rhombohedral VCoNiSi3 in R3m by MACE-MPA-0 (machine-learned potential) -> mean atomic volume 13 Å^3/atom
orthorhombic ZrGeO4 in Cmmm by HSE06 -> mean atomic volume 11 Å^3/atom [experiment: ZrGeO4 (I41/a): volume 10.41 Å³/atom (diffraction)]
orthorhombic Pb3SnS4 in Pmm2 by PET-OMAD-S (machine-learned potential) -> formation energy -0.5 eV/atom
hexagonal ZrVPt4Ga2 in P-6m2, 1 + 1 superlattice by r2SCAN -> incompressibility 202 GPa
tetragonal TaNb3Co2Ni2 in I4mm, 1 + 1 superlattice by HSE06 -> calculated band gap Eg 0.0 eV
Nb2AlGa in P2/c, 2 + 2 superlattice by PBEsol -> density of states within about 0.4 eV of the Fermi energy 0.356 states/eV per atom
BiSbNb2O8 in Cm, 1 + 1 superlattice by M06 -> median optical transition energy 7.913 eV
monoclinic ordered Zr2Se0.5S0.5 in C2/m by PBEsol -> density of states within about 0.4 eV of the Fermi energy 0.615 states/eV per atom
tetragonal Na2Sr2ZnHgBi2 in P-4m2, 1 + 1 superlattice by HSE06 -> density 6.140 g/cm³, average nearest-neighbor distance 3.410 Å, a-axis lattice constant 5.565 Å, unit-cell edge length c 7.905 Å, mean interatomic distance between mercury and its 8 nearest neighbouring atoms 3.418 Å, mean interatomic distance between zinc and its 8 nearest neighbouring atoms 3.407 Å
orthorhombic CdPbAsP in I2_12_12_1, 1 + 1 superlattice by PET-MAD-S 1.6 (machine-learned potential) -> Hill shear modulus 21.06 GPa, E_VRH 55.74 GPa, highest Γ-point phonon frequency of the simulation cell 280.3 cm-1, ν_VRH 0.323, longitudinal sound velocity vl (polycrystalline) 3.599 km s⁻¹, vt (polycrystal) 1.839 km s⁻¹
RhAl4 in I4/m by PBEsol (remark: doubtful: the average over energy may be far from the value at the Fermi level itself, and can even change the other way) -> density of states within about 0.4 eV of the Fermi energy 0.387 states/eV per atom
BaC2 in C2/m by HSE06 -> calculated band gap Eg 3.4 eV